Simulation summary

Formula, Space group, System, Functional, Remark, Result, experimental value
Fe7C3, Pnma, -, GGA-PBE, -, formation energy 0.06 eV/atom, -
GaF3, R-3c, -, LAK, -, formation energy -3.03 eV/atom, "formation enthalpy = -1163 kJ/mol, or -3.0134 eV/atom (298 K)"
hcp Tl, -, -, rev-vdW-DF2, -, elastic constant C33 52.6 GPa; elastic constant C44 7.9 GPa; elastic constant C66 4.0 GPa, "C33 = 52.8 GPa (single crystal, 300 K, ultrasonic pulse-echo), C44 = 7.3 GPa (hcp, 300 K), C66 = 2.7 GPa (hexagonal, single crystal, 298 K)"
LiZnN, F-43m, on the r2SCAN structure, PBEsol-1/2, -, theoretical least direct gap 2.64 eV, band gap = 1.98 eV (photoacoustic spectroscopy)
Ba₅In₄Te₄S₇, Imm2, based on the r²SCAN-rVV10 crystal structure, DD-RSH-CAM with spin-orbit coupling, -, theoretical least direct gap 2.43 eV, band gap = 2.13 eV (optical absorption edge)
monoclinic NdPO₄, -, -, revTPSS, -, elastic constant C33 188 GPa; elastic constant C44 53.6 GPa; elastic constant C66 53.0 GPa, -
KH, Fm-3m, -, "PET-OMat (a learned potential that was trained on PBE), at its own relaxed structure and not DFT's", -, volume 23.2 Å³/atom, volume = 23.15 Å³/atom (diffraction)
B20 FeGe, P213, -, MS2, -, theoretical band gap 0.51 eV, "band gap = 0 eV (a metal, no gap)"
YAuGe, P6₃mc, -, RPBE, -, lattice constant a 4.504 Å; lattice constant c 7.447 Å, "a = 4.406, c = 7.301 Å (single crystal, 295 K, single-crystal X-ray diffraction)"
skutterudite IrSb₃, -, -, r²SCAN0, -, theoretical least direct gap 1.51 eV, -
K₂Cd(CN)₄, Fd-3m, -, revPBE, -, bulk modulus 12 GPa, -
rock-salt SmTe, Fm-3m, 4f electrons in the valence, PBE0, -, Debye temperature 190 K, "Debye temperature = 151 K (NaCl type, 298 K, diffraction, X-ray Debye-Waller factors)"
beta-Bi₂Mo₂O₉, -, -, PBE+D3, D3 may have made this false, electronic permittivity 5.38, -
Pb3(B3O7)(NO3), Pnma, on the r2SCAN structure, LC-ωPBE, -, theoretical band gap 9.59 eV, -
chalcopyrite CuGaTe2, I-42d, -, revTPSS, -, isotropic shear modulus 25.3 GPa; isotropic Young's modulus 65.5 GPa; isotropic Poisson's ratio 0.295; elastic constant C11 75.0 GPa; elastic constant C12 42.7 GPa; elastic constant C13 42.3 GPa, "Young's modulus = 60.4 GPa (chalcopyrite, ultrasound)"
MoPt, Pmma, -, BEEF-vdW, -, lattice constant a 4.517 Å; lattice constant b 2.761 Å; lattice constant c 4.985 Å, "a = 4.475, b = 2.729, c = 4.914 Å (on the paper's own axes)"
K₃B₆O₁₀Br, R3m, r2SCAN-optimized structure, HSE06 with spin-orbit coupling, -, theoretical least direct gap 6.52 eV, -
Au, Fm-3m, -, B3LYP, -, volume 18.9 Å³/atom, "volume = 16.88 Å³/atom (293 K, diffraction)"
orthorhombic InVO₄, -, -, vdW-DF2, -, bulk modulus 74 GPa, bulk modulus = 69 GPa (CrVO4-type)
cubic Laves phase NdIr₂, -, -, GGA-PBEsol, -, volume 18.3 Å³/atom, volume = 18.33 Å³/atom (diffraction)
HgF, I4/mmm, -, r²SCAN, -, formation energy -1.36 eV/atom, "formation enthalpy = -492 kJ/mol for Hg2F2 (tetragonal, 298 K)"
diamond-cubic Ge, Fd-3m, -, r²SCANh, -, theoretical least direct gap 0.88 eV, -
cubic perovskite LiBaF₃, -, r2SCAN-optimized structure, "r²SCAN with independent particles and G0W0's gap, where absorption reaches 1 per μm", -, theoretical optical gap 11.71 eV, band gap = 9.8 eV
hauerite (MnS2), Pa-3, -, vdW-DF3-opt2, -, isotropic shear modulus 106 GPa; isotropic Young's modulus 257 GPa; isotropic Poisson's ratio 0.213; elastic constant C11 362 GPa; elastic constant C12 42.5 GPa; elastic constant C13 42.5 GPa, -